Computed values

With DFT-PBE, we obtain for Al$_{2}$Cu$_{6}$Nb$_{3}$Ti (space group P$\bar{3}$m1) (in the TiNb$_{3}$Ru$_{6}$Al$_{2}$ lattice) a DOS near E$_{F}$ (about ±0.4 eV) of 0.768 states/eV per atom.
With DFT (r2SCAN), we obtain for perovskite-type NbRbO$_{3}$ (space group Amm2) ((001)-plane biaxial strain: +2%) a calculated energy band gap of 2.56 eV.
Calculations on Hf$_{4}$CN$_{3}$ (space group I4/mmm) (at 12 GPa) with DFT-PBEsol yield a DOS near E$_{F}$ (about ±0.2 eV) of 0.249 states/eV per atom.
With DFT-PBE, we obtain for ordered Na$_{0.5}$Li$_{0.5}$TaO$_{3}$ (space group Pmm2) a ρ of 6.384 g/cm³, an average nearest-neighbor distance of 2.013 Å, an a of 3.968 Å, a lattice constant b of 7.954 Å, a lattice constant c of 4.021 Å and a mean bond length between the Na site and its 12 nearest neighbours of 2.822 Å.
With rev-vdW-DF2, we obtain for MoVO$_{5}$ (space group P4/n) ((001) in-plane biaxial strain of +2.4%, no out-of-plane cell relaxation) an average nearest-neighbor distance of 1.737 Å, a shortest V nearest-neighbour distance of 1.616 Å and a longest center-to-vertex distance in the V coordination polyhedron of 1.616 Å.
Calculations on ordered W$_{0.5}$Mo$_{0.5}$S$_{2}$ (space group P$\bar{6}$m2) (under uniaxial strain of -2% in the [11$\bar{2}$0] direction) with PBE+D3(BJ) (remark: doubtful) yield a CBM effective mass of 0.53 m₀.
With PET-MAD-S 1.6 (machine-learned potential), we obtain for ordered Hf$_{0.75}$Zr$_{0.25}$O$_{2}$ (space group P$\bar{4}$2m) (under uniaxial strain of -1% in the [001] direction) a strain energy per atom of 1.029 meV per atom and a uniaxial stress (+ tensile, − compressive) of -3.086 GPa.
Calculations on Pb3ZrTi2O9 (space group P4mm) (+2.25% biaxial strain in the (001) plane) with DFT (LDA) yield a calculated energy band gap of 1.71 eV.
With SevenNet-l3i5+D3(BJ) (machine-learned potential), we obtain for GaP (space group P6$_{3}$mc) (in the GaAs lattice) (remark: without LO-TO splitting) a highest Γ-point phonon frequency of 316 cm⁻¹. Measurements on unstrained GaP (F-43m) find a highest zone-centre phonon of 364.2 cm⁻¹ (far-infrared ellipsometry).
With DFT (r2SCAN), we obtain for rock-salt YN (space group Fm-3m) a cell volume per atom of 14.7 Å³ per atom. In the lab, it shows a volume of 14.50 Å³/atom (diffraction).
With revPBE, we obtain for B2 RuNb (space group Pm$\bar{3}$m) a cell volume per atom of 16.2 Å³ per atom. Measurements on it find a volume of 16.14 Å³/atom (diffraction).
With CHGNet 0.3.0 (machine-learned potential), we obtain for Sn3SSeTe (space group I4mm) (+1% isotropic strain within the (100) plane) a strain energy per atom of 0.261 meV per atom and an avg. in-plane stress (+ = tension) of 0.135 GPa.
With PBE+D3, we obtain for a sheet of SnGeSe4 (remark: doubtful: it includes the strain energy of another functional's geometry) an E$_{f}$ of -0.15 eV atom⁻¹.
With PBE+D3, we obtain for RbC$_{8}$ (space group P6/mmm) ((0001) in-plane biaxial strain of +2%, no out-of-plane cell relaxation) (remark: doubtful) a strain energy per atom of 21.10 meV per atom.
With mBJ, we obtain for RuSbAs (space group Pmn2$_{1}$) ((010)-plane biaxial strain: +2%) (remark: doubtful: the k-points may have missed a band edge, or a crossing of bands) a calculated minimum direct band gap of 0.437 eV.
With PBE+D3(BJ), we obtain for ordered InTe$_{0.25}$Se$_{0.5}$S$_{0.25}$ (space group P3m1) an E$_{f}$ of -0.44 eV atom⁻¹.